DFT results

| compound | space group | method | longitudinal acoustic velocity (polycrystalline average) [km/s] | transverse sound velocity vt of the polycrystalline aggregate [km/s] | Debye temperature from elastic constants [K] | experimental value |
|---|---|---|---|---|---|---|
| ScAg₄Al | F-43m | SevenNet-0 (machine-learned potential) | 4.233 | 1.744 | 219.5 | - |
| BeAlSiPN₂ | Cc | PBEsol | 9.875 | 5.721 | 842.0 | - |
| Ga₄PN₃ | Cm | PET-OMAD-S (machine-learned potential) | 6.415 | 3.463 | 485.1 | - |
| TiTaWAl | F-43m | PET-OMAD-S (machine-learned potential) | 4.644 | 2.155 | 286.6 | - |
| SrAu2 | Fd-3m | SevenNet-l3i5 (machine-learned potential) | 2.709 | 1.093 | 128.4 | - |
| lead | Fm-3m | PET-OMAD-S (machine-learned potential) | 2.083 | 0.840 | 91.08 | longitudinal speed of sound 2.16 km/s (polycrystal, 295 K), transverse speed of sound 690 m/s (298 K, rolled), Debye temperature 86 K (average value) |
| BaAg₅ | F-43m | PET-OMat-S (machine-learned potential) | 2.734 | 0.906 | 108.5 | - |
| MgCuAgSiSe₄ | I-4 | PBEsol+D3(BJ)-ATM | 4.266 | 1.886 | 225.1 | - |